Simulation summary

Within r2SCAN, NiRb2Cl5 (I4mm) is found to have an atomic volume of 29.5 Å³/atom. Ga2InAs2Sb (P1) was studied in HSEsol, where its atomic volume equals 25.8 Å³/atom. CaSrSb2O2Se3 (Cm) was studied in SCAN, where its atomic volume equals 22.9 Å³/atom. Within PBEsol, cubic Pt3Zr is found to have an atomic volume of 16.0 Å³/atom. When it is measured, the volume is 15.88 Å³/atom (diffraction). SnPbO3 (R-3c) was studied in PET-MAD-S 1.6 (machine-learned potential), where its atomic volume equals 13.5 Å³/atom. Experiment gives SnPbO3 (Fd-3m) a volume of 15.39 Å³/atom (diffraction). TaSr3N3 (Cmcm) was studied in r2SCAN, where its atomic volume equals 20.2 Å³/atom. Pd4P (I41/a) was studied in r2SCAN, where its atomic volume equals 14.8 Å³/atom. W4V3Hf2 (Immm) was studied in r2SCAN, where its atomic volume equals 16.2 Å³/atom. Within PET-MAD-S 1.6 (machine-learned potential), Ba3CaTe3Se (Amm2) is found to have an atomic volume of 39.1 Å³/atom. WCs2OBr5 (I4mm) was studied in r2SCAN, where its atomic volume equals 34.2 Å³/atom. Within MS1, AlMgPd2 (P4/mmm) is found to have an atomic volume of 14.7 Å³/atom. Within r2SCAN, FeRhCaAsP (C2) (remark: doubtful: it relaxed to a cell whose proportions differ from the given one's by over 8%) is found to have an atomic volume of 16.9 Å³/atom. Within PET-OMAD-S (machine-learned potential), Al4HgSb4Te (Cm) is found to have an atomic volume of 30.1 Å³/atom. Pd2Ni (I4/mmm) was studied in MEAM (force field), where its atomic volume equals 13.6 Å³/atom. Hf3TaSiC (Aem2) was studied in HISS, where its atomic volume equals 15.9 Å³/atom. NaKPH (P3m1) was studied in HSE06, where its atomic volume equals 23.2 Å³/atom. Zn2La3Sr (P4/mmm) was studied in PBEsol, where its atomic volume equals 30.8 Å³/atom. ordered Cd0.25Zn0.25Hg0.5Se0.75Te0.25 (Cm) was studied in r2SCAN, where its atomic volume equals 29.0 Å³/atom. ZrTi2Pd5 (Imm2) was studied in PET-OMat-S (machine-learned potential), where its atomic volume equals 16.4 Å³/atom. Within rev-vdW-DF2, ordered Sn0.5Ge0.5Se2 (P21/m) is found to have an atomic volume of 24.5 Å³/atom. CSn2Pb (Pmn21) was studied in PET-OMat-S (machine-learned potential), where its atomic volume equals 26.9 Å³/atom. Within rev-vdW-DF2, ordered MoS0.5Te0.5Se (Pm) is found to have an atomic volume of 21.2 Å³/atom. Within MACE-MPA-0 (machine-learned potential), TiNi (P21/m) (remark: doubtful) is found to have an atomic volume of 13.8 Å³/atom. As measured, it has a volume of 13.70 Å³/atom (diffraction). Ni2Cu2AgCa (Imm2) was studied in r2SCAN, where its atomic volume equals 14.3 Å³/atom.